First-principles data

Calculations on Al₃PAs₂ (space group P3m1) (under 6 GPa pressure) with PET-OMAD-S (machine-learned potential) yield an average lattice thermal conductivity at 300 K of 34.35 W/(m·K), a lattice thermal conductivity perpendicular to the c axis at 300 K of 37.48 W/(m·K), a lattice thermal conductivity in the c direction at 300 K of 28.10 W/(m·K) and a mean κ_lat of the monoisotopic crystal at T = 300 K of 34.35 W/(m·K). With r2SCAN, we obtain for Sr₂Li₂MgO₂Se₂ (space group I4/mmm) a lowest optical phonon frequency at Γ (imaginary shown as negative) of 96.15 cm⁻¹, a mean electronic dielectric constant ε∞ of 4.319, a static refractive index n(0) averaged over directions of 2.078 and a birefringence (ne − no) of 0.058. With r²SCAN+D4, we obtain for InGa2Sb3 (space group C2/m) a mean atomic volume of 30.8 Å3/atom. With r2SCAN, we obtain for AlB2-type scandium diboride a ρ of 3.666 g cm⁻³, a nearest-neighbor distance averaged over all atoms of 2.053 Å, a lattice parameter a of 3.143 Å, a cell length c of 3.525 Å and a Sc–neighbour distance averaged over the 12 closest atoms of 2.530 Å. Experiment gives it a density of 3.67 g/cm³ (hexagonal, theoretical density) and a = 3.146, c = 3.518 Å (hexagonal). Calculations on Sc₂ZrPt₃ (space group Immm) with LDA yield a near-Fermi-level density of states (DOS, window half-width ≈ 0.4 eV) of 0.525 states/eV per atom. With r²SCAN+SOC, we obtain for Ta₅Ru (space group Cmmm) (+4.5% axial strain in the [100] direction) a near-Fermi-level density of states (DOS, window half-width ≈ 0.2 eV) of 0.741 states/eV per atom. With r²SCAN+SOC, we obtain for Au₂In₂SnSb (space group R3m) (remark: doubtful: it includes the strain energy of another functional's geometry) a formation energy from the elements of -0.15 eV/atom. Calculations on Sn4Si3C (space group P3m1) (+2.25% biaxial strain in the (0001) plane, other dimensions held) with HSE06 yield a near-Fermi-level density of states (DOS, window half-width ≈ 0.2 eV) of 0.075 states/eV per atom, a strain energy of 12.61 meV atom⁻¹ and an average in-plane stress (tensile positive) of 3.526 GPa. With r2SCAN, we obtain for Au₂CuSn (space group R3m) (-1.5% (10-10) biaxial strain) a cell length c of 13.90 Å, a ρ of 12.64 g cm⁻³, a nearest-neighbor distance averaged over all atoms of 2.638 Å, a shortest Cu–X distance (X in the first shell) of 2.619 Å, a largest Cu–ligand distance in the first coordination shell of 2.688 Å and an out-of-plane strain normal to (10-10) of 3.228 %. Calculations on WRu (space group R3) with PBEsol (remark: doubtful) yield a phonon resistivity ρph perpendicular to c at T = 300 K of 279.2 μΩ-cm, a ρph(300 K) along c of 328.0 μΩ-cm, a λ of 1.557 and a mean free path le of conduction electrons at 300 K of 1.033 nm. With HSE06, we obtain for BaAg₂SiS₂Te₂ (space group C2) a lattice parameter a of 9.901 Å, a b-axis lattice constant of 8.392 Å, a cell length c of 7.159 Å, a ρ of 5.177 g cm⁻³, a nearest-neighbor distance averaged over all atoms of 2.498 Å and a cell angle beta (conventional cell) of 130.9 degrees. Calculations on scheelite-type yttrium orthovanadate with r2SCAN yield a highest Gamma-point phonon wavenumber of the calculated cell of 846.8 cm⁻¹. Calculations on Sc₂Co₄BCSi₂ (space group Amm2) with BLYP yield a mean atomic volume of 12.0 Å3/atom. Calculations on TiAlO₃ (space group R-3) (+0.5% (0001) biaxial strain) with PBEsol (remark: without LO-TO splitting) yield a highest optical phonon frequency at Γ of 708 cm⁻¹. Calculations on ReB₂ (rhenium diboride) (space group R-3m) (+0.8% (10-10) biaxial strain) with PET-OMAD-S (machine-learned potential) (remark: without LO-TO splitting) yield a highest optical phonon frequency at Γ of 930 cm⁻¹. Calculations on Al5NP3Sb (space group Cm) with AM05 yield a near-Fermi-level density of states (DOS, window half-width ≈ 0.4 eV) of 0.081 states/eV per atom. Calculations on SrCaHf₂O₆ (space group Imm2) with G0W0+BSE yield a refractive index at λ = 589 nm from the Bethe–Salpeter equation of 2.107. Calculations on HfTi₃C₄ (space group Pm-3m) with LDA yield a mean atomic volume of 10.3 Å3/atom. Calculations on GaAl₂As₂Sb (space group I-4m2) (+2.25% [100] uniaxial strain, lateral dimensions fixed) with GW (G0W0 from PBEsol) yield a theoretical lowest direct bandgap of 1.509 eV. With SOGGA, we obtain for Hf₃NbAl₂C₂ (space group P3m1) a mean atomic volume of 15.6 Å3/atom. With LDA, we obtain for eta-AuSn4 (space group Ccce) (remark: doubtful: it includes the strain energy of another functional's geometry) a formation energy from the elements of -0.12 eV/atom. In the lab, AuSn4 (η, Aea2) shows a formation enthalpy of -0.0802 eV/atom (273 K). Calculations on Hg₃SSe₂ (space group P31m) with PBEsol (remark: without LO-TO splitting) yield a highest optical phonon frequency at Γ of 257 cm⁻¹. With GW (G0W0 from r²SCAN), we obtain for elpasolite cesium silver bismuth bromide a theoretical energy band gap of 2.68 eV. Experimentally, it has a band gap of 1.95 eV (double perovskite, single crystal, indirect). With PBEsol, we obtain for Ag₂Au₃Zn (space group P4/mmm) a formation energy from the elements of -0.12 eV/atom. Calculations on AlBN₂ (space group Pm) (+2.4% (100) biaxial strain) with r²SCAN+rVV10 (remark: without LO-TO splitting) yield a highest optical phonon frequency at Γ of 1430 cm⁻¹. With rigid-ion Morse (force field), we obtain for Zn2SiO4 (space group I-42m) (+1% uniaxial strain along [001]) a mean atomic volume of 12.3 Å3/atom. Experiment gives unstrained Zn2SiO4 (R-3) a volume of 12.42 Å³/atom (diffraction). Calculations on CV₂ (space group P-3m1) (+2.4% axial strain in the [11-20] direction) with HSE06 (remark: doubtful: the cells may differ in a second way, such as a distortion that only some of them made, so their differences needn't come from the stated change) yield a near-Fermi-level density of states (DOS, window half-width ≈ 0.2 eV) of 0.305 states/eV per atom, a mean Fermi speed of 4.938 10⁵ m/s, a strain energy of -3.457 meV atom⁻¹ and a uniaxial tensile stress (negative in compression) of 1.375 GPa. Calculations on CrCu₅ (space group Cmmm) with PBEsol (remark: not the ground state) yield a ρ of 8.671 g cm⁻³, a nearest-neighbor distance averaged over all atoms of 2.527 Å, a lattice parameter a of 3.657 Å, a b-axis lattice constant of 10.75 Å, a cell length c of 3.603 Å and a mean distance between the copper site and the 12 closest atoms of 2.554 Å. Calculations on Au₃Sn₆BiSb₂ (space group C2/m) (+0.75% axial strain in the [001] direction) with HISS yield a mean atomic volume of 25.8 Å3/atom. Calculations on BeZnCd₄S₆ (space group Cm) with PBEsol yield an average electron effective mass of 0.17 m_e. With r2SCAN, we obtain for Bi₂O₂Se (bismuth oxyselenide) (space group I4/mmm) (+1.5% axial strain in the [001] direction) a lowest optical phonon frequency at Γ (imaginary shown as negative) of 11.44 cm⁻¹. Calculations on Ti₆Cd₂Cu (space group Fmmm) with optPBE-vdW yield a near-Fermi-level density of states (DOS, window half-width ≈ 0.4 eV) of 0.909 states/eV per atom.